Cu2WSe4 (P-42m): calculated and measured properties

Lattice constant c: calculated: r2SCAN+rVV10 5.515 Å | lab: 5.552 Å (powder XRD)
Lattice constant a: calculated: r2SCAN+rVV10 5.522 Å | lab: 5.531 Å (powder XRD)